Within GGA-PBEsol, HfZr2GeO8 (Cmmm) is found to have a volume of 12 Å3/atom. Within GGA-PBEsol, tetragonal Zr4NO (I4_1md) is found to have a volume of 16 Å3/atom. monoclinic Y4GaAlN6 (C2/m) was studied in r²SCAN, where its volume equals 13 Å3/atom. Within PET-OMAD-S (machine-learned potential), orthorhombic Y2NiPdAs2 (Pmc2_1) is found to have a volume of 19 Å3/atom. Within r²SCAN, tetragonal HfNi8 (I4/mmm) is found to have a volume of 11 Å3/atom. tetragonal Ag2Rh5 (I4/mmm) was studied in r²SCAN, where its volume equals 15 Å3/atom. monoclinic TiPdAu6 (C2/m) (under uniaxial strain of -2% in the [100] direction) was studied in EAM (force field), where its volume equals 17 Å3/atom. Ca2PdAu3In2 (P3m1) (+2% biaxial strain in the (0001) plane) was studied in r²SCAN, where its volume equals 22 Å3/atom. Within GGA-PBEsol, rhombohedral Ti2Co3Al (R-3m) is found to have a volume of 12 Å3/atom. orthorhombic HfNb2P (Cmcm) (under 5 GPa pressure) was studied in BEEF-vdW, where its volume equals 17 Å3/atom. rhombohedral RuCuO3 (R-3) was studied in PET-OMat-S (machine-learned potential), where its volume equals 11 Å3/atom. Within HSE06, monoclinic Y6ScAlN8 (P2/m) is found to have a volume of 13 Å3/atom. Within PET-OMat-S (machine-learned potential), tetragonal CoPt2Ni5 (I4/mmm) (under uniaxial strain of -0.75% in the [001] direction) is found to have a volume of 12 Å3/atom. tetragonal MoW7 (P4/mmm) was studied in LDA, where its volume equals 15 Å3/atom. SrPb4Se4S (Immm) (-2% biaxial strain in the (100) plane) was studied in PET-MAD-S 1.6 (machine-learned potential), where its volume equals 29 Å3/atom. AgC6F5 (Cmcm) was studied in PET-MAD-S 1.6+D3(BJ) (machine-learned potential), where its volume equals 13 Å3/atom. As measured, it has a volume of 13.15 Å³/atom (173 K, diffraction). orthorhombic Pd5Ni4 (Immm) (under uniaxial strain of -1% in the [100] direction) was studied in MEAM (force field), where its volume equals 13 Å3/atom. trigonal YLuN2 (P-3m1) (ε_biax = -1.2% in the (0001) plane) was studied in GGA-PBEsol, where its volume equals 13 Å3/atom. tetragonal Mo8Cr (I4/mmm) (ε_biax = +2% in the (001) plane) was studied in GGA-PBEsol, where its volume equals 15 Å3/atom. Within GGA-PBEsol, trigonal Ba2NiAg3Si2 (P3m1) is found to have a volume of 23 Å3/atom. Within r2SCAN+D3(BJ), triclinic iodine trichloride (ICl3) (P-1) is found to have a volume of 30 Å3/atom. Experimentally, it has a volume of 30.47 Å³/atom (diffraction). tetragonal dimanganese boride (Mn2B) (I4/mcm) (under 4 GPa pressure) was studied in r²SCAN, where its volume equals 8 Å3/atom. In the lab, Mn2B (I4/mcm) at ambient pressure shows a volume of 9.29 Å³/atom (diffraction). Within r2SCAN+rVV10, triclinic C16H12N2O8PtS4 (P-1) is found to have a volume of 11 Å3/atom. Experiment gives C16H12N2O8PtS4 (P-1) a volume of 11.49 Å³/atom (173 K, diffraction). C54 titanium digermanide (ε_biax = +1% in the (010) plane) was studied in GGA-PBEsol, where its volume equals 16 Å3/atom. Experimentally, unstrained TiGe2 (Fddd) has a volume of 15.97 Å³/atom (diffraction). Within rVV10, orthorhombic CH2ClI (Pna2_1) (ε_biax = +0.5% in the (001) plane) is found to have a volume of 19 Å3/atom. In experiments on unstrained CH2ClI (Pna21), the volume is 20.71 Å³/atom (180 K, diffraction). Within SevenNet-0 (machine-learned potential), BaCo6As2 (P4/mmm) (+0.8% biaxial strain in the (001) plane) is found to have a volume of 16 Å3/atom. trigonal V2Re7 (P-3m1) (ε_biax = -0.8% in the (0001) plane) was studied in GGA-PBEsol, where its volume equals 14 Å3/atom. Within GGA-PBEsol, zinc(II) oxide (ZnO) (ε_biax = -2.4% in the (10-10) plane) is found to have a volume of 12 Å3/atom. Experiment gives unstrained ZnO (P63mc) a volume of 11.80 Å³/atom (diffraction). Within MACE-MPA-0 (machine-learned potential), tetragonal CaCrO2 (P4/mmm) (remark: not the ground state) is found to have a volume of 13 Å3/atom. tetragonal Si5C3 (P-4m2) was studied in GFN1-xTB (tight binding), where its volume equals 14 Å3/atom. monoclinic TiTa3C2 (C2/m) was studied in rev-vdW-DF2, where its volume equals 14 Å3/atom. Within PET-MAD-S 1.6+D3(BJ) (machine-learned potential), As4Se2S3 (C2/c) is found to have a volume of 26 Å3/atom.